Calculated properties

InGaSe₃ (R3c, #161), in the InGaS₃ lattice / PBE (remark: doubtful) / density of states within about 0.2 eV of the Fermi level 0.011 states/eV per atom
VSn₃S₈, 2D form / PBEsol (remark: doubtful) / work function 6.07 eV
In₄Te₂SeS (P3m1, #156) / PBE+D3(BJ) / lattice constant a 4.147 Å / lattice constant c 16.96 Å / density 5.428 g/cm³ / mean distance to the nearest neighbour 2.722 Å / shortest distance from S to its first shell of neighbours 2.603 Å / longest distance from S to its first shell of neighbours 2.603 Å
CdHgSe₂ (R3m, #160), (0001) in-plane biaxial strain of -1% / Stillinger-Weber (force field) / energy relative to the unstrained cell 1.768 meV/atom / mean in-plane stress, positive in tension -1.029 GPa
ScLuO₃ (P2₁/m, #11) / r2SCAN (remark: doubtful) / hole mass (harmonic mean over directions) 0.904 m_e
rhombohedral Bi₂Se₃, (0001) in-plane biaxial strain of +1.6% / PBEsol+D3(BJ) / volume 26.9 Å³/atom [measured: unstrained Bi2Se3 (R-3m): volume 28.38 Å³/atom (diffraction)]
GeSi₇ (Amm2, #38), +1% [001] uniaxial strain, lateral dimensions fixed / HSE06 / calculated band gap 1.11 eV
RbLiS₂ (P3m1, #156) / HSE06 / calculated band gap 2.47 eV
GaSb (P4/nmm, #129), in the AlSb lattice / LDA / calculated band gap 0.00 eV [measured: unstrained GaSb (phase not stated): band gap 0.7 eV (single crystal, 298 K, E0 transition, optical measurement)]
Co3Pt2Ni3 (P-4m2), -0.8% biaxial strain in the (001) plane / SevenNet-l3i5 (machine-learned potential) / energy relative to the unstrained cell 1.511 meV/atom / mean in-plane stress, positive in tension -2.558 GPa
Sr₂HfRuO₆ (I4/m, #87) / PW91 (remark: doubtful: it includes the strain energy of another functional's geometry) / formation energy -2.75 eV/atom
HfReS₂Se₂ (P3m1, #156) / LDA (VWN) / density of states at the Fermi level 0.601 states/eV per atom
face-centered cubic Au, (001) in-plane biaxial strain of -0.8% / PET-OMAD-S (machine-learned potential) / energy relative to the unstrained cell 0.469 meV/atom / mean in-plane stress, positive in tension -0.583 GPa
SrVS₃ (P6₃/mmc, #194) / r2SCAN+rVV10 (remark: doubtful: it includes the strain energy of another functional's geometry) / formation energy -1.60 eV/atom
LiBS₂ (R3m, #160) / vdW-DF / calculated band gap 0.93 eV
SrNbSbS₆ (P312, #149), -1.5% axial strain in the [0001] direction / PBEsol / energy relative to the unstrained cell 0.540 meV/atom / uniaxial stress, positive in tension -0.348 GPa